Within HSE06, RuZn6 [No. 225] is found to have an atomic volume of 15.3 A^3/atom.
Pd4Te [No. 114] was studied in r²SCAN, where its atomic volume equals 17.2 A^3/atom.
Fe2Ir3Zn [No. 123] was studied in MACE-MPA-0 (machine-learned potential), where its atomic volume equals 13.7 A^3/atom.
Within HSE06, Ga5N3As2 [No. 5] is found to have an atomic volume of 15.1 A^3/atom.
Within HSE06, HfTa2WC4 [No. 10] is found to have an atomic volume of 11.1 A^3/atom.
HfSbS4 [C2/m] was studied in rVV10, where its atomic volume equals 23.7 A^3/atom.
Within PBEsol, Sr2HfTiO6 [I4/m] is found to have an atomic volume of 12.6 A^3/atom.
Within PBEsol, LiPrO2 [No. 14] is found to have an atomic volume of 11.9 A^3/atom.
CaSe [No. 194] was studied in HSE06, where its atomic volume equals 32.1 A^3/atom.
Ni2Cu5 [No. 71] was studied in PBEsol, where its atomic volume equals 11.0 A^3/atom.
Within r2SCAN+rVV10, SnZnO2 [No. 6] is found to have an atomic volume of 14.4 A^3/atom.
Within PET-OMat-S (machine-learned potential), CoNi3Cu2 [P-3m1] is found to have an atomic volume of 11.1 A^3/atom.
Within PBEsol, SrHgSn [No. 186] is found to have an atomic volume of 27.9 A^3/atom.
Within PET-OMat-S (machine-learned potential), Zr5TeS3 [No. 8] is found to have an atomic volume of 21.5 A^3/atom.
Within HSE06, hexagonal La2O3 [No. 164] is found to have an atomic volume of 16.3 A^3/atom. Measurements on La2O3 (Ia-3) find a volume of 18.62 Å³/atom (diffraction).
V2S3 [No. 167] was studied in r²SCAN, where its atomic volume equals 15.6 A^3/atom.
Within MACE-MPA-0 (machine-learned potential), α-Ta2C [P-3m1] is found to have an atomic volume of 13.8 A^3/atom. In experiments on it, the volume is 13.77 Å³/atom (293 K, diffraction).
YMoAs3 [P21/m] was studied in r²SCAN, where its atomic volume equals 30.1 A^3/atom.
Within r²SCAN, Ta2Se3 [No. 11] is found to have an atomic volume of 20.3 A^3/atom.
BaSr3SeTe3 [Amm2] was studied in PBEsol, where its atomic volume equals 35.9 A^3/atom.
Within r²SCAN, KAsF6 [No. 12] is found to have an atomic volume of 15.0 A^3/atom. Measurements on KAsF6 (R-3) find a volume of 14.17 Å³/atom (291 K, diffraction).
Co4As3PS4 [Cm] was studied in r²SCAN, where its atomic volume equals 14.4 A^3/atom.
WSi2C3 [I-4m2] was studied in r²SCAN, where its atomic volume equals 11.3 A^3/atom.
Hf2SnS5Se [No. 8] was studied in r2SCAN+D3(BJ), where its atomic volume equals 23.3 A^3/atom.